First-principles data

PBEsol gives monoclinic Co₂Ni₅Ru₅ in C2/m a magnetization M of 0.17 Bohr magnetons per atom.
WC predicts that cubic B₁₂Sc (at 4.5 GPa) has a mean density of states in a window of roughly ±0.4 eV centred on EF of 0.079 states/eV per atom.
PBEsol+DMFT gives Zr3Ti2VNi2 in C2 a maximum dynamically screened moment of a d shell in the paramagnetic state of 0.845 μ_B, a maximum equal-time d-shell moment of 2.122 μ_B and a ratio of the quasiparticle effective mass to the band mass of 1.329.
r2SCAN gives Ga6AlAsSb6 in Imm2 an a of 4.293 angstrom, a unit cell dimension b of 30.06 angstrom, a unit cell dimension c of 6.063 angstrom, a crystallographic density Dx of 5.309 g cm⁻³ and an average nearest-neighbor distance ⟨dNN⟩ of 2.600 angstrom.
LDA gives orthorhombic CrS₄Zn₂ in Aem2 a mean density of states in a window of roughly ±0.4 eV centred on EF of 0.315 states/eV per atom, a spin polarization ratio near the Fermi energy of 92.38 % and a max. atomic spin moment ms of 2.078 μ_B.
SevenNet-l3i5 (machine-learned potential) predicts that tetragonal BaNO₂Ta in P4/mmm has an average volume per atom of 14.2 A^3/atom.
RS-DDH predicts that wurtzite-derived Mg₂N₃P has a calculated direct band gap of 6.492 eV and an optical transition energy (median) of 11.52 eV.
SevenNet-l3i5 (machine-learned potential) predicts that tetragonal HfNi₆Sb in P4/mmm has a second-order elastic constant C44 of 75.83 GPa, a VRH Poisson's ratio of 0.354, a vL (polycrystal) of 5.072 km/s, a transverse wave speed cT in a polycrystalline solid of 2.413 km/s and a Debye temperature (elastic) of 344.9 K.
SevenNet-0 (machine-learned potential) gives hexagonal Fe₆GeMn in P-6m2 (+3.6% uniaxial strain along [11-20]) an average volume per atom of 11.6 A^3/atom.
TPSS predicts that BaSn in R-3m (remark: doubtful) has a mean density of states in a window of roughly ±0.2 eV centred on EF of 0.792 states/eV per atom and an average electron speed at the Fermi level of 5.654 10⁵ m/s.
HSE06 predicts that hexagonal CFe₂Ga in P-6m2 (-2% biaxial strain in the (10-10) plane) has a mean density of states in a window of roughly ±0.4 eV centred on EF of 0.240 states/eV per atom and a max. atomic spin moment ms of 1.928 μ_B.
SG4 predicts that orthorhombic CuP₂Si in Ima2 has an average volume per atom of 17.3 A^3/atom.
r2SCAN+SOC gives Zr4Ti4Ag3Au in I4mm a ΔHf of -0.15 eV atom⁻¹.
SOGGA11 predicts that orthorhombic CoMo₅Nb₆ in Immm has a ΔHf of -0.13 eV atom⁻¹.
r2SCAN gives Cu2CdGeSe2Te2 in C2 (-1.6% biaxial strain in the (010) plane) an average volume per atom of 25.5 A^3/atom.
PET-OMAD-S (machine-learned potential) predicts that Ag2Au6GeSb in C2 has a compression modulus of 123 GPa.
r2SCAN+D4 gives triclinic O₈P₂Zn₃ in P-1 (-2.25% uniaxial strain along [010]) an electron effective mass of 0.43 m_e.
PBEsol gives Gd6UO12 in R-3 an average volume per atom of 14.4 A^3/atom.
HSE06+D3(BJ) gives triclinic C₁₀H₈Cl₂CuI₂N₂ in P-1 (+1% uniaxial strain along [100]) a max. atomic spin moment ms of 0.671 μ_B.
PBEsol gives cubic NiV₇ in Im-3m a min. optical phonon freq. at Γ (imag. as negative) of 137.1 cm-1.
PET-OMat-S (machine-learned potential) gives rhombohedral AgPdSn₆ in R-3 a min. optical phonon freq. at Γ (imag. as negative) of 42.37 cm-1.
evGW0@r2SCAN predicts that tetragonal Ga₂Te₅ in I4/m has a calculated direct band gap of 1.889 eV. When Ga2Te5 (I4/m) is measured, the smallest direct gap is 1.36 eV (film, optical absorption corrected for scattering).
optB88-vdW predicts that orthorhombic AgNb₆Pd₃ in Amm2 has an average volume per atom of 17.1 A^3/atom.
PBEsol+DMFT gives FeCo5Li2 in I4/mmm a maximum dynamically screened moment of a d shell in the paramagnetic state of 2.042 μ_B and a maximum equal-time d-shell moment of 2.462 μ_B.
SevenNet-l3i5 (machine-learned potential) predicts that orthorhombic CaCuO₂ in Cmmm (+1% uniaxial strain along [001]) has a strain energy Es of 0.637 meV/atom and a uniaxial stress (tension positive) of 1.676 GPa.
optB88-vdW gives rhombohedral Sc₂SeSi in R-3m a mean density of states in a window of roughly ±0.2 eV centred on EF of 0.227 states/eV per atom and an average electron speed at the Fermi level of 4.967 10⁵ m/s.
OFR2 predicts that rhombohedral GeSe₂Sn in R-3m has an average volume per atom of 23.9 A^3/atom.
rVV10 predicts that C5H6N2O5 in P-1 (at 1 GPa) has an a of 5.780 angstrom, a unit cell dimension b of 6.481 angstrom, a unit cell dimension c of 9.203 angstrom, a crystallographic density Dx of 1.864 g cm⁻³, an average nearest-neighbor distance ⟨dNN⟩ of 1.124 angstrom and a min. N–1NN distance of 1.043 angstrom. In experiments on C5H6N2O5 (P-1), a = 5.899, b = 6.929, c = 9.592 Å (single crystal, 298 K, single-crystal X-ray diffraction, on the paper's own axes).
mTASK gives hexagonal MoSe₆W₂ in P-6m2 (at 0.5 GPa) a hole effective mass mh* harmonically averaged over directions of 0.854 m_e.
PBEsol predicts that LaPS in Pnma (+3% uniaxial strain along [100], other dimensions held) has a strain energy Es of 8.652 meV/atom and a uniaxial stress (tension positive) of 4.037 GPa.
PBEsol gives orthorhombic Fe₅Mn₄Si₃ in Imm2 a ΔHf of -0.35 eV atom⁻¹.
LDA predicts that monoclinic HfSe₂Te₂Zr in P2/m (-1.5% uniaxial strain along [100]) has an average volume per atom of 25.4 A^3/atom.